Calculated properties

crystal  space group  case  measured  method  theoretical bandgap energy [eV]
BaMgAgGa  R3m, rhombohedral  (11-20) facet, 7.0 Å film  -  DFT-HSE06  0.00
Pd3Ag  P63/mmc  -  -  DFT-HSE06  0.00
Ti2PtSiGe  Pmc2_1, orthorhombic  -  -  DFT-PBEsol  0.00
KCO2H  Cmcm  (100) surface, 5.8 Å film  -  DFT-PBEsol  4.85
RuIrCo3  Imm2  (010) surface, 7.1 Å film  -  HISS  0.00
Zr4RuRh  P4/mmm, tetragonal  (101) facet, 15.6 Å film  -  r2SCAN+SOC  0.00
RbNa5As2  Immm  -  -  DFT-HSE06  0.35
LaYAgAl  P4mm, tetragonal  (110) facet, 7.6 Å film  -  v2-sregTM  0.00
Cs2NiCl5  I4mm, tetragonal  (100) facet, 14.4 Å film  -  HISS  2.10
La3YPo4  Pm-3m, cubic  -  -  DFT-r2SCAN  0.00
Cs2S  Pnma  -  -  DFT-r2SCAN  2.73
ordered PbCdS1.5Te0.5  Cm, monoclinic  -  -  DFT-HSE06  1.27
ScMn2Ga4  I4/mmm, tetragonal  (101) facet, 7.9 Å film  -  PBEsol+DMFT  0.00
Ni3Fe  P6_3/mmc, hexagonal  -  -  DFT-HSE06  0.00
BaCaCd  P2_1/m, monoclinic  -  -  DFT-r2SCAN  0.00
ordered Mg0.5Cd0.5S0.5Te0.5  R3m, rhombohedral  (11-20) facet, 4.3 Å film  -  DFT-PBEsol  2.55
LiO  Pnma, orthorhombic  (001) facet, 15.4 Å film  bulk LiO (P63/mmc): optical gap 3.0 eV (powder, 295 K, UV/Vis diffuse reflectance)  DFT-PBEsol  1.51
VSe5  Cmcm, orthorhombic  two-dimensional crystal, 2 layers  -  HSE12s  0.00
Co2Pt2Ni5  C2/m, monoclinic  (100) facet, 10.2 Å film  -  WC  0.00
NiF5  C2/c, monoclinic  -  -  r2SCAN+D3(BJ)  0.00
WZnAl2  I-4m2, tetragonal  (100) facet, 3.7 Å film  -  DFT-r2SCAN  0.00
HfTi2O  -  thin film exposing the (100) face, about 9 Å thick (on the ordered crystal's own axes)  -  DFT-HSE06  0.00
Ba2In3Bi2  C2/m, monoclinic  (100) facet, 11.5 Å film  -  HSE12s  0.00
Hf2CrN3  I4/mmm, tetragonal  (001) facet, 19.7 Å film  -  HSEsol  0.00